Compound, Symmetry, Case, Theory, Remark, Result, experimental value
ordered Hg0.5Zn0.5F2, -, "(100)-oriented film, about 10 Å thick ({110} on the underlying tetragonal axes), with Br for the outermost F", LDA, -, mean NN distance 2.105 angstrom; vertical distance between the top and bottom atoms 10.94 angstrom; shortest interatomic distance between a substituted site and the remainder of the film 2.472 angstrom, -
ordered Al0.75Ga0.25N, Pm-3m, -, GGA-PBEsol, -, cell volume per atom 8.6 A^3/atom, -
IrPd2, Cmmm, -, PET-OMat-S (machine-learned potential), -, G_VRH 82.38 GPa; modulus of elasticity (Hill average) 217.9 GPa, -
A15 Mo3Al, Pm-3n, "neutral missing Mo atom, 32-atom cell, Mo-rich", GGA-PBE, -, formation enthalpy 3.41 eV, -
ordered PbSe0.5Te0.5, R-3m, "Bi replacing Pb, 1 in 14", BLYP, -, calculated largest gap near EF 0.613 eV; calculated E_LUMO − E_HOMO 0.000 eV, "undoped PbSe0.5Te0.5 (alloy, Fm-3m): band gap = 0.3 eV (300 K, optical gap)"
Ga2 N3 Sc1, P63mc, "C replacing N (next to 3 Ga and 1 Sc), 1 in 24", r²SCAN, -, substitution energy E_sub 3.40 eV, -
Pb2SnSe2Te, I4/mmm, "(110) surface, 9.2 Å film", LDA, -, EA 4.07 eV, -
Hf2 S2 Se4 Zr1, Cm, "two-dimensional crystal, 1 layer", r2SCAN+D3(BJ), doubtful, average electron effective mass 0.43 mₑ, -
Ba3N, P-31m, "neutral N vacancy, 24-atom cell", GGA-PBEsol, -, DOS within ~0.4 eV of EF 1.075 states/eV per atom, -
Cr1 Nb3 S6, P6322, "neutral Cr on the Nb site (site 2 of 2), 40-atom cell", HSE06, -, net spin magnetic moment per cell 13.12 μB; max. atomic spin moment ms 2.915 μB, -
Al3 Ga1 Mg2 O8, R-3m, -, GGA-PBEsol, -, calculated bandgap energy 4.43 eV, -
As1 Ga3 Sb2 (110) surface, Cmc21, 12.4 Å film, r²SCAN, -, EA 3.84 eV, -
ordered Hf0.5Ti0.5N (100) surface, P4/nmm, 6.3 Å film, rev-vdW-DF2, doubtful: it includes the strain energy of another functional's geometry, γ_surf 3.10 J/m², -
Pb1 S1 Se1 Sn1, P3m1, "P replacing Se, 1 in 9", rev-vdW-DF2, -, DOS within ~0.4 eV of EF 0.130 states/eV per atom, -
Ga3Al2AsSb4, Imm2, "(100) surface, 4.3 Å film", r²SCAN, -, calculated minimum vertical band gap 1.060 eV, -
CdI2-type FeI2, -, "two-dimensional crystal, 1 layer", rev-vdW-DF2, not the ground state, mean NN distance 2.803 angstrom; vertical distance between the top and bottom atoms 3.245 angstrom; unit-cell parameter a 3.959 angstrom, -
B1 HfN (001) surface, -, 9.1 Å film, GGA-PBEsol, doubtful: it includes the strain energy of another functional's geometry, γ_surf 1.82 J/m², -
Ag1 Cr2 K1 O8 Rb2, P-3m1, -, MACE-MPA-0 (machine-learned potential), -, K3AgCr2O8–Rb3AgCr2O8 mixing energy (P-3m1 endmembers as reference) 6.599 meV/atom, -
Si1 Ti1 (010) surface, Cmmm, 10.3 Å film, LDA (VWN), doubtful: it includes the strain energy of another functional's geometry, γ_surf 1.54 J/m², -
Pb2 Pd1 Sn2, P2/c, -, GGA-PBEsol, doubtful, DOS within ~0.2 eV of EF 0.409 states/eV per atom, -
Hf1 O8 Ti2 V1, Cmmm, "neutral missing O atom (next to 1 Hf, 1 Ti and 1 V), 24-atom cell", GGA-PBEsol, "doubtful: the average over energy may be far from the value at the Fermi level itself, and can even change the other way", DOS within ~0.4 eV of EF 0.338 states/eV per atom, -
Be3 O3 Se1 Zn1, Pm, -, GGA-PBEsol, -, calculated E_LUMO − E_HOMO 0.323 eV, -
Cd3 Mg1 O6 Zn2 (10-10) surface, P31m, 5.1 Å film, r²SCAN, -, γ_surf 0.91 J/m², -
BaHgO2, R-3m, "(11-20) surface, 4.2 Å film", PBE0@PBE, -, ionization energy 6.33 eV, -